Computed values

GGA-PBE predicts that InGaAl2AsP2Sb in Pm has a calculated band-gap energy of 0.3 eV.

PBE+U gives rhombohedral BaFe₂TiO₆ in R3 (remark: doubtful) a harmonic average of the effective mass of holes over crystal directions of 1.556 m₀.

PET-OMat-S (machine-learned potential) predicts that orthorhombic AgPbAlAs₂ in Pmmm has a min. optical phonon freq. at Γ (imag. as negative) of -30.39 cm-1.

SevenNet-l3i5 (machine-learned potential) predicts that tetragonal MnCo₃ in P4/mmm has an enthalpy of formation of 0.0 eV/atom.

LDA gives orthorhombic KGe₃P₃ in Pmc2₁ (+2.4% biaxial strain in the (001) plane, other dimensions held) a strain energy of 6.781 meV atom⁻¹ and a mean in-plane stress (negative in compression) of 1.909 GPa.

GGA-PBEsol gives CaH12O6Br2 in P321 (+1% uniaxial strain along [0001], other dimensions held) (remark: doubtful) a harmonic average of the effective mass of holes over crystal directions of 1.327 m₀.

r²SCAN predicts that TaVCN in P31m (-1.5% uniaxial strain along [11-20]) has a length of lattice vector c of 5.520 angstrom, a ρ_calc of 10.71 g/cm³, an average nearest-neighbor distance of 2.127 angstrom, a shortest bond length from V to its first coordination sphere of 2.095 angstrom, a largest V–ligand distance in the first coordination shell of 2.141 angstrom and a mean transverse normal strain of 0.332 %.

revPBE predicts that Heusler CuRh₂Sn in Fm3̄m (remark: doubtful: it includes the strain energy of another functional's geometry) has an enthalpy of formation of -0.3 eV/atom.

As measured, Bi2Te3 (R-3m) has a band gap of 0.15 eV (rhombohedral tetradymite, spectroscopy). GW (G0W0@PBE) gives rhombohedral Bi₂Te₃ in R3̄m a calculated band-gap energy of 0.5 eV.

rev-vdW-DF2 gives hexagonal MoRu₃ in P6̄m2 (+3% uniaxial strain along [11-20], other dimensions held) an average DOS within approximately ±0.2 eV of the Fermi level of 0.985 states/eV per atom and a ⟨v_F⟩ of 4.597 10⁵ m/s.

GGA-PBE predicts that TiS in P-6m2 has a ⟨v_F⟩ of 2.135 10⁵ m/s.

PET-OMat-S (machine-learned potential) predicts that monoclinic Ti₂PdNiSi₄ in Pm (+1.2% uniaxial strain along [001]) has a strain energy of 0.577 meV atom⁻¹ and an axial stress under uniaxial loading (tensile positive) of 1.023 GPa.

Experimentally, unstrained CdO (rocksalt, Fm-3m) has a highest zone-centre phonon of 262 cm⁻¹ (infrared measurements). GGA-PBEsol gives wurtzite CdO (+3% biaxial strain in the (11-20) plane) (remark: without LO-TO splitting) a highest-frequency Γ mode without LO–TO splitting of 439 cm-1.

GGA-PBEsol predicts that a sheet of BiSb3Se3Te3 (+1% uniaxial strain in its plane, at right angles to a shortest lattice vector) has a lattice parameter a of 4.135 angstrom, a lattice constant b of 7.255 angstrom, an average nearest-neighbor distance of 2.860 angstrom, a z_max − z_min of the atomic positions of 7.319 angstrom, a shortest bond length from Se to its first coordination sphere of 2.710 angstrom and a largest Se–ligand distance in the first coordination shell of 2.888 angstrom.

PBE+U predicts that monoclinic LiNi₃O₂F₆ in P2₁/c has a lattice parameter a of 5.537 angstrom, a lattice constant b of 4.633 angstrom, a length of lattice vector c of 10.04 angstrom and a conventional unit-cell parameter β of 96.00 deg.

AM05 gives monoclinic PtPd₂NiSi₄ in Pm (remark: doubtful: it includes the strain energy of another functional's geometry) an enthalpy of formation of -0.6 eV/atom.